Simulation summary

compound; symmetry; case; functional; remark; result; observed
Y2In3Al3; Pmmm; -; r2SCAN+SOC; -; electronic density of states near the Fermi level (within about 0.2 eV) 0.409 states/eV per atom; -
orthorhombic In2SeBrCl3; Fmm2; -; HSE; -; "ω_max(Γ) of the simulation cell 253.9 cm⁻¹; energy of mixing ΔE_mix (reference states: In2SeCl4 and In2SeBr4, both in space group I4/mmm) 1.837 meV atom⁻¹"; -
D019 Fe3Ga; -; +1.6% biaxial strain in the (10-10) plane, other dimensions held; MS-B86bl; -; "electronic density of states near the Fermi level (within about 0.2 eV) 0.586 states/eV per atom; DOS spin polarization near E_F -41.06 %; maximum site-projected spin moment 2.447 μB; ΔE vs. the undeformed cell 6.458 meV atom⁻¹; mean in-plane stress σ_∥ (positive = tensile) 4.757 GPa"; unstrained Fe3Ga (Fm-3m): ordered moment 1.7 μB (for Fe)
hexagonal gallium phosphide; -; +3% biaxial strain in the (11-20) plane; GGA-PBEsol; doubtful: two programs disagree under PBEsol; phonon thermal conductivity along the c-axis at 300 K 66.26 W m-1 K-1; GaP (F-43m): thermal conductivity 110 W/(m K) (298 K, undoped)
rhombohedral LaPd2Al; R-3m; -; GGA-PBEsol; -; volume 20.2 Å³ per atom; -
Ba2Ag3P; Pmm2; -; r²SCAN; -; formation energy per atom -0.52 eV per atom; -
rhombohedral Al2TeS; R3m; -; PET-OMat-S (machine-learned potential); doubtful: it relaxed to a cell whose proportions differ from the given one's by over 8%; volume 23.8 Å³ per atom; -
rhombohedral CuGaW2O6; R3; -; r2SCAN+SOC; -; volume 10.4 Å³ per atom; -